DFT results

MoO(PO4) (P4/n)
functional: GW (G₀W₀@r²SCAN)
computed Eg (direct): 3.11 eV
computed SOC-corrected band gap: 2.91 eV
separation of the spin-resolved valence band edges Ev↑ and Ev↓: 2.59 eV
separation of the spin-resolved conduction band edges Ec↑ and Ec↓: 0.00 eV
renormalisation factor Z at the valence-band maximum: 0.76
quasiparticle weight at the conduction band minimum: 0.76

BaAl(BO3)F2 (barium aluminum borate difluoride) (P-62c)
functional: HSE06
computed Eg (direct): 8.40 eV
computed SOC-corrected band gap: 8.29 eV
experimental value: optical gap 7.52 eV (UV absorption edge)

SiOCl2 (P-1)
functional: HSE06
computed Eg (direct): 7.22 eV
computed SOC-corrected band gap: 7.14 eV

AuAlSe2 (I-42m)
functional: HSE06
computed Eg (direct): 2.83 eV
computed SOC-corrected band gap: 2.56 eV
computed direct gap Eg,dir with spin-orbit coupling included: 2.58 eV

ZnGaAsS (R3m)
functional: HSE06
computed Eg (direct): 1.92 eV
computed SOC-corrected band gap: 1.82 eV

RbCrP2Se3S4 (C2)
functional: HSE06
computed Eg (direct): 2.82 eV

Fr(O2)4 (Immm)
functional: r2SCAN
computed Eg (direct): 0.71 eV
computed SOC-corrected band gap: 0.41 eV

MgFe2O4 (Imma)
functional: HSE06
computed Eg (direct): 3.15 eV